| Formula | Space group | System | Method | Remark | Result | lab value |
|---|---|---|---|---|---|---|
| the reaction cyclo[C(C(C)(CH2))CHCHC(CO)CHCH]* → cyclo[C(C(C)(CH2))CHCHCCHCH]* + CO* on Ru(10-11) | - | - | RPBE//rev-vdW-DF2 | - | intrinsic activation energy of the surface step, from the adsorbed reactant 0.65 eV | - |
| amorphous SiO$_2$ with 4.1 OH/nm² | - | H2O adsorbed on a full inhibitor layer of butylphosphonic acid (bound by BuPO3H2 + OH* → PC4H10O3* + H2O; 3.4 per nm²), 1.45 nm² of surface per supercell | transition-state theory on r2SCAN+rVV10 | this method missed its lab check on layers' densities and losses; one patch of a glass that a learned potential made; the slab has a lower form | molecular desorption activation energy from the local Arrhenius slope at 250 °C 0.78 eV; log₁₀ of the Arrhenius prefactor for desorption of the intact molecule, in s⁻¹, at 250 °C 16.1; common logarithm of k$_{des}$ in s⁻¹ for the molecularly adsorbed species leaving intact at 150 °C 6.8; common logarithm of k$_{des}$ in s⁻¹ for the molecularly adsorbed species leaving intact at 250 °C 8.6; common logarithm of k$_{des}$ in s⁻¹ for the molecularly adsorbed species leaving intact at 350 °C 9.8; common logarithm of k$_{des}$ in s⁻¹ for the molecularly adsorbed species leaving intact at 450 °C 10.7 | - |
| Si–N hydrolysis (cluster: Si(NH$_2$)$_3$-N(CH$_3$)SiH$_3$, model for: SiCN, reagent and solvent: water) | - | in neat water with 3 additional explicit waters, associative route | ωB97M-V/SMD//B3LYP-D4 | this method missed its lab check | ΔE$_{elec}$ of the reactant complex vs. separated reactants -41.1 kJ/mol; ΔE$_{elec}$ of TS1 (Si-O formation) vs. separated reactants 27.3 kJ/mol; first-intermediate (adduct) electronic energy relative to the free reactants -69.5 kJ/mol; electronic energy change from the isolated reactants to transition state 2 (hydrogen transfer) -31.4 kJ/mol; E$_{elec}$ rel. to isolated reactants (2nd intermediate, adduct) -42.6 kJ/mol; ΔE$_{el}$ of the H-transfer transition state TS3 vs. separated reactants 8.2 kJ/mol | - |
| elemental silicon | - | silicon interstitial (Si$_{i}$), charge 0, Cs but nearly C2v symmetry, atom: the defect's Si, with 6 Si as neighbours | DFT-r2SCAN | the structure may be metastable in r2SCAN | single-atom spring constant k$_{max}$ along the stiffest direction with all other atoms clamped 14.5 eV/Å²; on-site IFC (intermediate axis, other atoms fixed) 7.66 eV/Å²; on-site IFC (softest axis, other atoms fixed) 4.95 eV/Å² | - |
| the reaction MoO2Br2(g) + 3/2 N2H4(g) → Mo(s) + 3/2 N2(g) + 2 HBr(g) + 2 H2O(g) | - | - | ωB97M(2) with measured sublimation enthalpies | the same calculation in ωB97M-V missed its lab check | ΔH$_{rxn}$(298 K) -1.41 eV | - |
| a-InGaZnO$_4$ cooled at a rate of 270 × 10¹² K/s | - | O atom (neighbours Ga at 1.89 Å (which has 4 O), Ga at 1.97 Å (4 O), In at 2.16 Å (4 O); 2.27 Å from the defect) at an O vacancy (charge +2; the missing O was bonded to 2 In and 1 Ga; nearest metals Ga at 2.1 Å, In at 2.4 Å, In at 2.8 Å, Ga at 3.5 Å and In at 3.8 Å) | HSE06 ΔSCF on r2SCAN geometries | not checked against measurements; a learned potential made the glass; includes a lasting rearrangement of the glass; without the cell's charged background, about 0.2 eV higher per unit of positive charge | O 1s core-level binding energy shift relative to the O average in the defect-free film 1.16 eV | - |
| H interstitial in 2:2:1 (In:Ga:Zn) amorphous In-Ga-Zn oxide | - | q = -1, H–Zn = 1.64 Å, H–In = 1.93 Å, nearest O at 2.63 Å from H | DFT-r2SCAN | a learned potential made the glass; this method's wavenumbers just missed their lab check | harmonic ν$_{max}$ of H 1543 cm^-1; Bader charge of the hydrogen atom -0.43 e | - |
| metathesis reaction TiI4 + BH3 → TiHI3 + BH2I in the gas phase | - | - | PBE0-D3(BJ)//ωB97X-D3(BJ) | not checked against measurements | enthalpy of reaction at 298 K 97.1 kJ/mol | - |
| gaseous InH(OH) | - | name: hydrido(hydroxo)indium | ωB97M-V without VV10//ωB97X-D3(BJ) | not checked against measurements | α$_{iso}$ (static, electronic) 7.46 Å^3 | - |
| L12 MgAg$_3$ | Pm-3m | - | DFT-PBEsol | - | a 4.079 Å | a = 4.109 Å (diffraction) |
| Rb | Im-3m | r2SCAN structure | r2SCAN with spin–orbit coupling | - | ρ₀ × λ, isotropic constant electron mean free path 26.4 ×10⁻¹⁶ Ω m² | - |
| aqueous-phase reaction between HF and SiH$_2$(GeH$_3$)$_2$ forming SiH$_2$F(GeH$_3$) and GeH$_4$ | - | undissociated solutes at 1 mol L⁻¹ in pure water, no explicit solvent molecules | DLPNO-CCSD(T)/CBS//B3LYP-D4 plus ωB97M-V/SMD solvation | checked against only a few measurements; the continuum hydrates HF too weakly | reaction free energy at 25 °C -86.2 kJ/mol | - |